| Compound | Symmetry | System | Theory | Remark | Result | experimental value |
|---|---|---|---|---|---|---|
| ordered Cd0.5Zn0.5O | No. 8 | +1.5% biaxial strain in the (001) plane, other dimensions held | GGA-PBE | - | mean in-plane stress, positive in tension 3.125 GPa | - |
| RbPbBr2I | No. 123 | - | PBE+SOC | - | formation energy -1.19 eV per atom | - |
| WSeTe | - | 2D form | PET-OMat-S (machine-learned potential) | - | lowest optical phonon at the zone centre (negative if imaginary) 136.2 cm⁻¹ | - |
| FeOCl-type zirconium nitride bromide | - | -0.8% biaxial strain in the (001) plane | PBE+D3(BJ) | - | hole mass (harmonic mean over directions) 0.737 m_e; energy relative to the unstrained cell 1.760 meV/atom; mean in-plane stress, positive in tension -1.567 GPa | - |
| B1 strontium monoselenide | - | +3% biaxial strain in the (001) plane | GGA-PBEsol | doubtful | mean electron effective mass 0.40 electron masses | - |
| germanium(II) selenide | - | 2D form, +1% biaxial strain in its plane | GGA-PBEsol | - | theoretical smallest direct gap 0.945 eV | - |
| MgCoO2 | Pmn21 | - | GGA-PBE | doubtful: the gap is so narrow that the bands may be inverted | mean electron effective mass 0.27 electron masses | - |
| Pb3ZrTi2O9 | No. 65 | at 2 GPa | r2SCAN meta-GGA | - | longest distance from O to its first shell of neighbours 2.092 Å; change in volume -1.145 % | - |
| ordered InTe0.25Se0.375S0.375 | No. 156 | - | PET-MAD-S 1.6+D3(BJ) (machine-learned potential) | without LO-TO splitting | highest zone-center phonon frequency 266 cm⁻¹ | - |
| alpha-trilithium nitride | - | - | HSE06 hybrid DFT | - | theoretical band gap 2.04 eV | band gap 2.2 eV (300 K) |
| zinc-blende GaAs | F-43m | - | GFN1-xTB (tight binding) | without LO-TO splitting | highest zone-center phonon frequency 213 cm⁻¹ | highest zone-centre phonon 269.1 cm⁻¹ (polycrystal, 295 K, micro-Raman) |
| NiCu | No. 141 | - | GGA-PBE | - | lattice constant a 3.582 Å; lattice constant c 7.081 Å; density 8.938 g/cm³; mean distance to the nearest neighbour 2.518 Å | - |
| sodium iodide | No. 225 | at 4 GPa | DFT-LDA | - | volume 26.7 Å³ per atom | NaI (Fm-3m) at ambient pressure: volume 33.90 Å³/atom (diffraction) |
| yttrium trichloride | - | 2D form | HSE06 hybrid DFT | - | theoretical band gap 6.60 eV | - |
| zirconium(IV) selenide | - | 2D form | GGA-PBE | without LO-TO splitting | highest zone-center phonon frequency 249 cm⁻¹ | - |
| GaAl2AsSb2 | No. 44 | at 3 GPa | GGA-PBEsol | - | longest distance from As to its first shell of neighbours 2.471 Å; change in volume -4.565 % | - |
| Sb2AsPO10 | C2 | -2.25% uniaxial strain along [001] | HSE06@PBE | - | theoretical smallest direct gap 4.031 eV | - |
| Sr2HfTiO6 | I4/m | - | GGA-PBEsol | doubtful | mean electron effective mass 0.78 electron masses | - |
| C2Si | No. 156 | -1.2% biaxial strain in the (0001) plane | non-SCC DFTB (tight binding) | without LO-TO splitting | highest zone-center phonon frequency 1150 cm⁻¹ | - |
| Sc4In3N7 | No. 12 | +2% uniaxial strain along [010] | r2SCAN meta-GGA | without LO-TO splitting | highest zone-center phonon frequency 599 cm⁻¹ | - |
| FePdAgIn | No. 216 | - | r2SCAN meta-GGA | - | volume 16.4 Å³ per atom | - |
| ordered Ge0.125Si0.875 | No. 6 | +3% shear strain between [010] and [100] | GGA-PBEsol | - | energy relative to the unstrained cell 2.652 meV/atom; shear stress 1.391 GPa | - |
| MgCdZn2O4 | P3m1 | +0.75% biaxial strain in the (0001) plane | GGA-PBEsol | - | hole mass (harmonic mean over directions) 0.478 m_e; energy relative to the unstrained cell 0.788 meV/atom; mean in-plane stress, positive in tension 1.225 GPa | - |
| FeO | Fm-3m | started as rocksalt | BLYP | - | density of states within about 0.2 eV of the Fermi level 0.650 states/eV per atom; mean Fermi velocity 3.077 10⁵ m/s; spin polarisation near the Fermi level -98.95 %; largest spin moment on one atom 3.600 μB | ordered moment 4.03 μB (for Fe, for the composition Fe₀.₉₉O, at 8 K, by neutron diffraction, on a powder) |